In experiments on WC (P-6m2), the work function is 3.6 eV (Richardson constant 2.7 A/cm2K2). With r²SCAN, we obtain for the (11-20) facet of hexagonal WC [P-6m2] a work function of 4.7 eV.

Calculations on NbCoPb intermetallic [F-43m] with r²SCAN yield a shear modulus of 68 GPa and a Young's modulus of 177 GPa.

With r²SCAN, we obtain for the potassium lutetium magnesium sulfide KLuMg6S8 [Fm-3m] a lattice thermal conductivity along a at 300 K by the Boltzmann equation in r2SCAN of 2.01 W/(m K), a lattice thermal conductivity along b at 300 K by the Boltzmann equation in r2SCAN of 2.01 W/(m K), a lattice thermal conductivity along c at 300 K by the Boltzmann equation in r2SCAN of 2.01 W/(m K), a free path beyond which half of the heat is carried at 300 K by the Boltzmann equation in r2SCAN of 8.0 nm, a mean lattice thermal conductivity with one isotope of each element at 300 K by the Boltzmann equation in r2SCAN of 2.03 W/(m K) and a share of the heat-carrying phonons' scattering that is by four-phonon collisions at 300 K by the Boltzmann equation in r2SCAN of 15.0 %.

With r2SCAN+U, we obtain for KMnVO4 [R-3] a net magnetic moment of 0.0 μB per atom.

With r2SCAN+rVV10, we obtain for the sodium barium telluride Na2BaTe [I4/mmm] a shear modulus of 8 GPa and a Young's modulus of 21 GPa.

Calculations on the (201) facet of cadmium zinc arsenide CdZn2As2 [P42/nmc] with r2SCAN+rVV10 (remark: perhaps lowered by a distortion) yield a surface energy of 0.6 J/m².

Calculations on SnC2H6F2 [P21/c] with r2SCAN+rVV10 yield a quadrupole splitting of ¹¹⁹Sn of 4.97 mm/s.

With r2SCAN+D4, we obtain for TiSe [P-6m2] a transmittance of daylight through a film 10 nm thick of 25 %, a width of the hyperbolic range of photon energy of 0.00 eV, a chroma C* of 6, a lightness L* of 75, a redness a* of -3 and a yellowness b* of 5.

With GGA-PBEsol, we obtain for Li3Hg5Bi intermetallic [P-62m] a theoretical band gap of 0.0 eV.

Calculations on Ga3OCl5 [P-1] with r2SCAN+rVV10 yield a formation energy of -1.4 eV per atom.

With r²SCAN, we obtain for MgHf2N3 [Immm] a least plasma energy over polarisations of 4.58 eV, a ratio of the second-greatest to the greatest of the three principal plasma energies of 0.88, a share of sunlight that a flat surface absorbs of 44 %, a transmittance of daylight through a film 200 nm thick of 3 %, a plasmonic quality −ε1/ε2 at 555 nm of 0.00 and a reflectance at 555 nm of 35 %.

Calculations on ordered Cs0.5Na0.5SnSb [P3m1] (temperature: 600, bands: hse06, doping: 19) with Boltzmann transport with scattering in proportion to the density of states (r2SCAN's bands fitted to HSE06's, with spin-orbit coupling) yield a Seebeck coefficient with 10¹⁹ electrons per cm³ at 600 K, with scattering in proportion to the density of states of -257 μV/K and a Seebeck coefficient with 10¹⁹ holes per cm³ at 600 K, with scattering in proportion to the density of states of 154 μV/K.

With HSE06, we obtain for MgAl2GeN4 [Pmn21] a volume of 11 Å³ per atom.

Calculations on ordered KCdWTe2I1.5Cl1.5 [R3] with r2SCAN+rVV10 yield a formation energy of -0.9 eV per atom.

Calculations on the copper palladium oxide Cu2Pd3O5 [P42/m] with r2SCAN+U yield a bulk modulus of 173 GPa.

Calculations on BaAu [Cmcm] with r²SCAN yield a logarithmic mean energy of the phonons that couple in r2SCAN of 6.3 meV, a London penetration depth without defects in r2SCAN of 56 nm, a coherence length without defects in r2SCAN of 4942 nm and a product of λ and the phonons' mean square energy of 22 meV².

Calculations on the tungsten iridium carbide W3IrC2 [P-6m2] with G0W0 from r2SCAN yield a lifetime of electrons at 2 eV by G0W0 of 13.6 fs, an inelastic mean free path of electrons at 2 eV by G0W0 of 6.1 nm, an inelastic mean free path of electrons at 5 eV by G0W0 of 1.3 nm, a lifetime of holes at 2 eV by G0W0 of 10.7 fs and an inelastic mean free path of holes at 2 eV by G0W0 of 2.9 nm.

Experimentally, AgTaO3 (R3c) has a volume of 12.10 Å³/atom (diffraction). With MS2, we obtain for AgTaO3 [R-3c] a volume of 12 Å³ per atom.

Calculations on the strontium tungsten oxide Sr2W2O7 [C2/c] with r2SCAN+U yield a shear modulus of 84 GPa and a Young's modulus of 213 GPa.

With AMSET without the carriers' screening of phonons (r2SCAN's bands fitted to HSE06's, with spin-orbit coupling), we obtain for NaSbTeSe [R3m] (temperature: 900, bands: hse06, carriers: holes, doping: 19) a Seebeck coefficient with 10¹⁹ holes per cm³ at 900 K by AMSET of 590 μV/K, a peak power factor with holes at 900 K by AMSET of 26.8 μW/(cm K²), a peak power factor with holes at 900 K by AMSET along the best axis of 33.8 μW/(cm K²), a ratio of the best axis's peak power factor with holes at 900 K by AMSET to the worst axis's at that doping of 2.6 and a peak figure of merit with holes at 900 K for an assumed lattice of 1.40.

Calculations on the barium strontium gallium antimonide Ba4Sr7GaSb9 [Iba2] with r2SCAN+rVV10 yield a bulk modulus of 30 GPa.

With r2SCAN+U, we obtain for Fe3Ge2O8 [Cmce] a largest atomic moment of 3.99 μB, a magnetisation of 0.00 T and a lead of parallel spins over the best other order of -8 meV per magnetic atom.

Calculations on the potassium thallium aluminum fluoride KTl2AlF6 [Fm-3m] with r2SCAN+rVV10 yield a bulk modulus of 53 GPa.

In experiments on CuAlO2 (R-3m), the electronic permittivity is 3.6 (single crystal, along c, refractive index from interference fringes). Calculations on the copper aluminum oxide CuAlO2 [Pna21] with r²SCAN yield an electronic permittivity by r2SCAN of 4.20.